Simulation summary

Task: estimate the DFT (PBE) result for PtCo2Pd (space group C2/m, #12).
Answer: net magnetic moment μ 1.08 μB/atom

Task: estimate the DFT (PBEsol) result for MgCdSi2As4 (space group I-4).
Answer: heat of formation -0.19 eV atom⁻¹

Q: What does DFT-LDA give for Ta6SnSb (space group F4132) (2 + 2 superlattice) (remark: doubtful)?
A: The average DOS within approximately ±0.4 eV of the Fermi level is 0.684 states/eV per atom.

Task: estimate the DFT-LDA result for KTlPb2I6 (space group C2/m) (2 + 2 superlattice).
Answer: hole conductivity effective mass (directional harmonic mean) 0.493 mₑ

Task: estimate the HSE06 hybrid DFT result for a freestanding sheet of molybdenum ditelluride (MoTe2).
Answer: CBM depth below vacuum 3.58 eV

Task: estimate the optB86b-vdW result for a freestanding sheet of tantalum disulfide (TaS2) (two layers, parallel, S over a hollow).
Answer: work function 6.10 eV

Task: estimate the PET-OMat-S (machine-learned potential) result for AuNiPdGe (space group P3m1).
Answer: heat of formation 0.03 eV atom⁻¹

Q: What does PBE+D3(BJ) give for a freestanding sheet of HfSTe (two layers, parallel, S over Hf)?
A: The CBM depth below vacuum is 5.20 eV.

Q: What does r2SCAN meta-GGA give for ordered Ba0.5Sr0.5WO3 (space group P4/mmm, #123) (remark: doubtful: it includes the strain energy of another functional's geometry)?
A: The heat of formation is -2.57 eV atom⁻¹.

Q: What does SCAN give for ordered AlAs0.5P0.5 (space group P4/mmm, #123) (1 + 1 superlattice) (remark: doubtful: it includes the strain energy of another functional's geometry)?
A: The heat of formation is -0.30 eV atom⁻¹.

Q: What does rSCAN give for LiLaCdSbAs (space group Pmmm) (1 + 1 superlattice)?
A: The average DOS within approximately ±0.4 eV of the Fermi level is 0.346 states/eV per atom.

Task: estimate the PBE+D3(BJ) result for a freestanding sheet of bismuth telluride (Bi2Te3) (two layers, parallel, Te over Te).
Answer: interlayer binding energy E_b of the two sheets 0.230 J/m^2

Task: estimate the PET-OMat-S (machine-learned potential) result for a freestanding sheet of Bi2SeTe2 (remark: doubtful: it includes the strain energy of another functional's geometry).
Answer: heat of formation -0.26 eV atom⁻¹

Task: estimate the DFT (PBEsol) result for FeZnSb2 (space group P-3m1).
Answer: net magnetic moment μ 0.25 μB/atom

Q: What does r²SCAN+D4 give for a freestanding sheet of indium monotelluride (InTe) (two layers, turned 180°, Te over Te)?
A: The CBM depth below vacuum is 3.83 eV.

Task: estimate the DFT (PBE) result for IrRu (space group P4/mmm, #123) (1 + 1 superlattice).
Answer: mass density 17.24 g/cm^3, average nearest-neighbor distance 2.711 angstrom, lattice constant a 2.711 angstrom, unit-cell parameter c 3.846 angstrom, average distance from Ir to its 12 nearest neighbors 2.713 angstrom and average distance from Ru to its 12 nearest neighbors 2.713 angstrom

Task: estimate the DFT-LDA result for a freestanding sheet of molybdenum diselenide (MoSe2).
Answer: CBM depth below vacuum 3.76 eV

Q: What does DFT (PBE) give for ordered TiTa0.5Nb0.5SiGe (space group Pmm2, #25) (1 + 1 superlattice)?
A: The atomic volume is 16.1 Å³/atom.

Task: estimate the DFT (PBEsol) result for SnHfLaKO6 (space group P4/mmm, #123) (2 + 2 superlattice).
Answer: atomic volume 13.5 Å³/atom

Task: estimate the MACE-MPA-0+D3(BJ) (machine-learned potential) result for a freestanding sheet of molybdenum disulfide (MoS2) (two layers, turned 180°, S over Mo).
Answer: interlayer binding energy E_b of the two sheets 0.555 J/m^2

Task: estimate the DFT (PBEsol) result for ZnAlPS (space group R3m).
Answer: heat of formation -0.70 eV atom⁻¹

Experimentally, GaN (P63mc) has a band gap of 3.51 eV (wurtzite, 2 K).
Task: estimate the HSE06@PBE result for wurtzite GaN (space group P63mc).
Answer: computed band gap E_g 2.93 eV

Task: estimate the DFT (PBEsol) result for WTiIr2 (space group Pmm2).
Answer: average DOS within approximately ±0.4 eV of the Fermi level 0.912 states/eV per atom

Task: estimate the DFT (PBEsol) result for ordered In0.25Al0.75As0.5P0.5 (space group Amm2, #38) (1 + 1 superlattice).
Answer: effective mass of electrons 0.31 mₑ

Task: estimate the PBE+D3(BJ) result for a freestanding sheet of ordered InSe0.5S0.5.
Answer: heat of formation -0.48 eV atom⁻¹

Task: estimate the revPBE result for Al2AsBi (space group P-4m2, #115) (remark: doubtful: the gap is so narrow that the bands may be inverted).
Answer: effective mass of electrons 0.04 mₑ

Q: What does GLLB-SC give for CuAu-ordered GaP0.5As0.5?
A: The hole conductivity effective mass (directional harmonic mean) is 0.182 mₑ.

Task: estimate the DFT (PBEsol) result for Ni2BaAs2 (space group C2/m, #12).
Answer: heat of formation -0.68 eV atom⁻¹

Q: What does SCAN give for ordered Zr0.5Ti0.5 (space group P-6m2, #187) (1 + 1 superlattice)?
A: The average DOS within approximately ±0.4 eV of the Fermi level is 1.072 states/eV per atom.

Q: What does MACE-MPA-0 (machine-learned potential) give for ordered CuTa0.5Nb0.5O3 (space group R-3, #148) (1 + 1 superlattice)?
A: The Hill shear modulus is 64.79 GPa, the Hill-averaged Young's modulus is 175.3 GPa, the highest Γ-point phonon frequency of the simulation cell is 771.4 cm-1, the VRH Poisson's ratio is 0.353, the longitudinal acoustic velocity (polycrystalline average) is 6.302 km s⁻¹ and the shear sound speed (polycrystalline) is 3.001 km s⁻¹.

Task: estimate the HSE06 hybrid DFT result for a freestanding sheet of indium monoselenide (InSe) (two layers, parallel, Se over In).
Answer: CBM depth below vacuum 4.30 eV

Q: What does DFT (PBEsol) give for PdPt3Si2Ge2 (space group Pm, #6) (1 + 1 superlattice)?
A: The average DOS within approximately ±0.4 eV of the Fermi level is 0.260 states/eV per atom.